First-principles data

[SevenNet-l3i5 (machine-learned potential)] La₃TiO₆ (space group P-62m) (remark: without LO-TO splitting): highest zone-center phonon = 578 cm⁻¹
[r2SCAN] LiBiO₃ (space group P2₁/c): calculated band gap = 1.01 eV; vs experiment: LiBiO3 (Pccn): optical gap = 1.8 eV (diffuse reflectance)
[r2SCAN] AlTlS₂ (space group P6₃/mmc): volume = 20.7 Å³ per atom
[PBE] FeRuNi2 (space group Fm-3m) (remark: not the ground state; doubtful): formation energy = 0.26 eV per atom
[PET-OMAD-S (machine-learned potential)] Li₂InSn (space group Fm-3m), external pressure of 4 GPa (remark: without LO-TO splitting): highest zone-center phonon = 331 cm⁻¹
[r2SCAN] ordered Ga₀.₅Al₀.₅N (space group P3m1): volume = 10.9 Å³ per atom
[EAM (force field)] PdAu (space group R-3m), (0001) biaxial strain, ε∥ = +2.4%, ε⊥ = 0: lowest optical phonon at the zone centre (negative if imaginary) = 63.00 cm⁻¹
[PBEsol] GeSi7 (space group P3m1): calculated band gap = 0.26 eV
[PET-OMAD-S (machine-learned potential)] Zr₅Al₂C₃ (space group R-3m), uniaxially strained by -0.8% along [0001]: volume = 16.1 Å³ per atom
[PET-MAD-S 1.6 (machine-learned potential)] CaHgI₃ (space group R3c): bulk modulus = 21 GPa
[r2SCAN] L11 PtCu (space group R-3m): volume = 13.7 Å³ per atom
[PBEsol] Sr₃HfTiO₇ (space group I4mm): lattice constant a = 4.006 Å, lattice constant c = 20.45 Å, density = 6.085 g/cm³, mean distance to the nearest neighbour = 2.123 Å, shortest distance from O to its first shell of neighbours = 1.917 Å, longest distance from O to its first shell of neighbours = 2.090 Å
[PBEsol] C11b TaNi₂: volume = 12.8 Å³ per atom; vs experiment: volume = 13.23 Å³/atom (diffraction)
[PET-OMat-S (machine-learned potential)] GaBP₂ (space group R3m), +1.6% biaxial strain parallel to (0001): lowest optical phonon at the zone centre (negative if imaginary) = 127.7 cm⁻¹
[PET-MAD-S 1.6 (machine-learned potential)] Sn3PbSi (space group R3m): lowest optical phonon at the zone centre (negative if imaginary) = 21.09 cm⁻¹
[PBEsol] Mo₅Ag₂ (space group Fmmm), -1.5% biaxial strain parallel to (001): volume = 15.4 Å³ per atom
[PET-OMat-S (machine-learned potential)] MoO₂Se (space group P4/mmm): volume = 18.3 Å³ per atom
[MACE-MPA-0+D3(BJ) (machine-learned potential)] In8Se5S3 (space group P3m1): lowest optical phonon at the zone centre (negative if imaginary) = 11.69 cm⁻¹
[GW (G0W0 from PBE)] AgCl (space group F-43m): calculated band gap = 2.82 eV; vs experiment: AgCl (phase not stated): band gap = 3.3 eV (single crystal, 4.2 K, indirect)
[LDA] RuPt (space group P4/mmm), -0.8% biaxial strain parallel to (001): calculated band gap = 0.00 eV
[PBE] Ta₂Nb₄C₃ (space group P-3m1), uniaxially strained by -1.5% along [1-100]: energy relative to the unstrained cell = 3.288 meV/atom, uniaxial stress, positive in tension = -4.561 GPa
[MS2] rock-salt TlCl (space group Fm-3m): volume = 32.6 Å³ per atom; vs experiment: TlCl (Pm-3m): volume = 29.68 Å³/atom (diffraction)
[PBE] WMoSTe3 (space group P3m1): calculated band gap = 0.30 eV
[SevenNet-0 (machine-learned potential)] Li₂MgPb (space group P6₃/mmc), -1.2% biaxial strain parallel to (10-10): volume = 22.1 Å³ per atom; vs experiment: unstrained Li2MgPb (Fm-3m): volume = 19.49 Å³/atom (diffraction)
[PET-OMat-S (machine-learned potential)] Co₅Pt₂Cu (space group P3m1), +0.5% biaxial strain parallel to (0001): volume = 12.6 Å³ per atom
[SevenNet-l3i5 (machine-learned potential)] ZrMoSe₂Te₂ (space group Pm) (remark: doubtful: it includes the strain energy of another functional's geometry): formation energy = -0.64 eV per atom
[PBE] orthorhombic K₃SbS₄: volume = 30.8 Å³ per atom; vs experiment: volume = 29.12 Å³/atom (diffraction)
[r2SCAN+SOC] B1 InN: volume = 12.6 Å³ per atom; vs experiment: InN (P63mc): volume = 15.39 Å³/atom (diffraction)
[PBE+D3(BJ)] LiSbO2 (space group P4mm): formation energy = -1.59 eV per atom
[PBEsol] PbTi₂SnO₆ (space group P4/mmm): lattice constant a = 3.907 Å, lattice constant c = 7.813 Å, density = 7.207 g/cm³, mean distance to the nearest neighbour = 2.112 Å, shortest distance from Sn to its first shell of neighbours = 2.749 Å, longest distance from Sn to its first shell of neighbours = 2.763 Å
[PBE] Zr2TiSiO8 (space group Cmm2): lowest optical phonon at the zone centre (negative if imaginary) = -75.12 cm⁻¹, mean electronic relative permittivity = 5.464, long-wavelength refractive index (mean over directions) = 2.337
[PBE+D3(BJ)] simple cubic Bi: density of states at the Fermi level = 0.562 states/eV per atom, mean Fermi velocity = 16.98 10⁵ m/s, shear modulus (Hill average) = 18.33 GPa, Young's modulus (Hill average) = 49.25 GPa, elastic constant C11 = 139.9 GPa, elastic constant C12 = 8.60 GPa; vs experiment: Bi (R-3m): shear modulus = 12 GPa (cast), Young's modulus = 31.7 GPa (298 K)